First-principles data

PBE+U gives Ca2CoAl3O8 [P21] a magnetic moment of 0.00 μB per atom.

DFT-r2SCAN predicts that full-Heusler Co2MnGa has a magnetic moment of 1.10 μB per atom. Experimentally, it has a saturation moment per atom of 1.035 μB (5 K, magnetometry).

WC predicts that a 2D sheet of PbBi2Te4 has an ionization energy of 5.44 eV.

DFT-PBE gives RuGe [Pm-3m] a shear modulus (Hill average) of 71.63 GPa, a Young's modulus (Hill average) of 193.1 GPa, an elastic constant C11 of 393.3 GPa, an elastic constant C12 of 121.1 GPa, an elastic constant C44 of 45.21 GPa and a Poisson's ratio (Hill average) of 0.348.

MACE-MPA-0 (machine-learned potential) predicts that GaNbC2 [P63mc] ((11-20) plane strained biaxially by +1.5%) (remark: doubtful: it relaxed to a cell whose proportions differ from the given one's by over 8%; without LO-TO splitting) has a highest zone-center phonon of 543 cm⁻¹.

DFT-r2SCAN predicts that LiPdGaCl6 [P-31c] (remark: doubtful: a missing or small moment may come from starting with too little spin, or none) has a density of states within about 0.4 eV of the Fermi level of 0.495 states/eV per atom.

DFT-PBEsol predicts that alumotantite (AlTaO4) (remark: doubtful) has a hole mass (harmonic mean over directions) of 1.465 m_e.

rVV10 gives Hf2Si4C5 [R-3m] (cell parameters taken from Ta2Si4C5) a calculated band gap of 0.00 eV.

DFT-PBE gives TaNb2CN2 [Imm2] (-1% biaxial strain in the (010) plane) a volume of 10.9 Å³ per atom.

DFT-PBEsol gives Ni3Cu2Al5 [P4/mmm] (+1.5% uniaxial deformation along [110]) a volume of 12.3 Å³ per atom.

DFT-PBE gives LuScTaNbO8 [P2] an electron effective mass of 2.70 electron masses.

revPBE predicts that AlSc3O6 [R3] (remark: doubtful) has a hole mass (harmonic mean over directions) of 1.458 m_e.

DFT-PBE predicts that Pd3Cu3Sb2 [R-3m] (under an applied pressure of 4 GPa) has a volume of 15.5 Å³ per atom.

PBE+D3(BJ) gives ZrWS4 [P-6m2] (remark: doubtful) a density of states within about 0.2 eV of the Fermi level of 0.191 states/eV per atom.

DFT-PBEsol predicts that corundum-type Ti2O3 ((10-10) plane strained biaxially by -0.5%) has a lattice constant c of 13.81 Å, a density of 4.707 g/cm³, a mean distance to the nearest neighbour of 1.994 Å, a shortest distance from Ti to its first shell of neighbours of 1.992 Å, a longest distance from Ti to its first shell of neighbours of 2.057 Å and a strain normal to the (10-10) plane of 0.495 %. Experiment gives unstrained Ti2O3 (corundum type, R-3c) a = 5.148, c = 13.63 Å. Experiment gives unstrained Ti2O3 (hexagonal, R-3c) a density of 4.6 g/cm³ (theoretical density).

PBEsol+U predicts that BaSrTi2O6 [P4mm] (remark: doubtful) has a hole mass (harmonic mean over directions) of 1.196 m_e.